Simulation summary

[GGA-PBEsol] B2 RhZr: cell volume per atom = 17 Å3/atom; vs measured: volume = 17.24 Å³/atom (diffraction)
[RPBE] Pb5S3Se2 (space group R-3m), +4.5% biaxial strain in the (0001) plane: cell volume per atom = 30 Å3/atom
[r²SCAN] cubic MoO3: cell volume per atom = 14 Å3/atom; vs measured: MoO3 (Pnma): volume = 12.68 Å³/atom (293 K, diffraction)
[r²SCAN] Ti2Pd2AlP (space group R3m): cell volume per atom = 17 Å3/atom
[GGA-PBE] SiC (space group Cm, No. 8), -0.8% strain applied along the [010] axis: cell volume per atom = 11 Å3/atom; vs measured: unstrained SiC (R3m): volume = 10.33 Å³/atom (diffraction)
[PET-OMat-S (machine-learned potential)] Fe3Pt2Ni3 (space group P4mm, No. 99): cell volume per atom = 13 Å3/atom
[GGA-PBE] NaBiS2 (space group R-3m, No. 166), (0001) biaxial strain, ε = -1%: cell volume per atom = 24 Å3/atom
[GGA-PBE] Sr2Fe2O5 (space group Ima2), no spin: cell volume per atom = 13 Å3/atom; vs measured: Sr2Fe2O5 (Ima2): volume = 13.57 Å³/atom (diffraction)
[GGA-PBE] CdMnS2 (space group P3m1, No. 156) (remark: not the ground state): cell volume per atom = 24 Å3/atom
[LDA] MgCdAlGa3O8 (space group R3m): cell volume per atom = 11 Å3/atom
[GGA-PBE] CsAuCuI3 (space group Ama2): cell volume per atom = 39 Å3/atom
[GGA-PBE] Ba3Ca3InBiO2 (space group P-4m2): cell volume per atom = 29 Å3/atom
[vdW-DF-C09] sudburyite (PdSb) (space group P63/mmc): cell volume per atom = 21 Å3/atom; vs measured: volume = 20.10 Å³/atom (diffraction)
[PET-OMat-S (machine-learned potential)] Mg3ZnO4 (space group Cmmm, No. 65), -0.8% strain applied along the [010] axis: cell volume per atom = 10 Å3/atom
[LDA] HfSc3 (space group P-6m2, No. 187): cell volume per atom = 22 Å3/atom
[GGA-PBE] B2 NiMn (space group Pm-3m, No. 221): cell volume per atom = 12 Å3/atom; vs measured: volume = 13.23 Å³/atom (diffraction)